DFT results

Crystal & Symmetry & System & measured & Functional & Remark & Result \\
\hline
HfTiO4 & P4/nbm & -2.4% biaxial strain in the (001) plane & - & PBE & - & calculated minimum direct energy gap 2.994 eV \\
GeC & P-6m2 & - & - & PET-OMat-S (machine-learned potential) & - & enthalpy of formation 1.57 eV/atom \\
YInF6 (yttrium indium fluoride) & P4/mmm & +1.5% equibiaxial strain in (110), other strain components zero & - & r²SCAN+SOC & - & E_strained − E_unstrained 4.930 meV/atom; average in-plane normal stress (+ tensile, − compressive) 2.669 GPa \\
PbZrO3 (lead zirconium oxide) & P4mm & under biaxial strain of -0.75% in the (100) plane & - & PBE & - & E_strained − E_unstrained 1.344 meV/atom; average in-plane normal stress (+ tensile, − compressive) -1.689 GPa \\
Al4PAs2Sb & Amm2 & - & - & PBE0 & - & calculated electronic band gap 2.17 eV \\
PbMgSeTe & P3m1 & - & - & MACE-MPA-0 (machine-learned potential) & - & minimum optical phonon frequency ω_min at the Γ point (imaginary modes negative) 24.57 cm⁻¹ \\
ordered MoS1.5Se0.5 & P21/m & +1.5% strain along [010], no Poisson relaxation & - & PBE+D3(BJ) & doubtful & average electron effective mass 0.90 m_e \\
Th2Sb2TeSe & P21/m & under 3 GPa pressure & - & r2SCAN & - & V/N 27.6 A^3/atom \\
SiO2 & Imma & under biaxial strain of -0.8% in the (100) plane & - & CHGNet 0.3.0 (machine-learned potential) & - & minimum optical phonon frequency ω_min at the Γ point (imaginary modes negative) 17.34 cm⁻¹ \\
La2NP & R-3m & - & - & PET-OMAD-S (machine-learned potential) & - & enthalpy of formation -1.28 eV/atom \\
Al8C4S3O & R3m & under biaxial strain of +0.5% in the (0001) plane & - & PBEsol & - & average electron effective mass 0.32 m_e \\
ordered Ge0.2Si0.8 & C2/m & +1% uniaxial strain parallel to [010] & - & LDA & - & average electron effective mass 0.27 m_e \\
Ga3N2As & P63mc & - & - & PBEsol & - & theoretical density 5.898 g/cm^3; mean NN distance 2.030 Å; a-axis length 3.420 Å; cell length c 17.36 Å; average As-site bond length (4 nearest neighbors) 2.354 Å \\
TaNbP2 & Imm2 & +4.5% shear strain between [010] and [001] & - & PET-OMAD-S (machine-learned potential) & - & E_strained − E_unstrained 9.870 meV/atom; shear stress τ 4.518 GPa \\
ZnS (zinc sulfide) & P3m1 & under biaxial strain of -2.4% in the (0001) plane & unstrained ZnS (10-layer polytype, P63mc): volume = 19.76 Å³/atom (diffraction) & Stillinger-Weber (force field) & - & V/N 19.4 A^3/atom \\
Ba2SrZr2SnO9 & P3m1 & -1% biaxial strain in the (0001) plane & - & PBE & - & a-axis length 5.877 Å; cell length c 7.315 Å; theoretical density 6.127 g/cm^3; mean NN distance 2.252 Å; minimum first-shell distance around Sr 2.901 Å; first-shell Sr bond distance (max.) 2.991 Å \\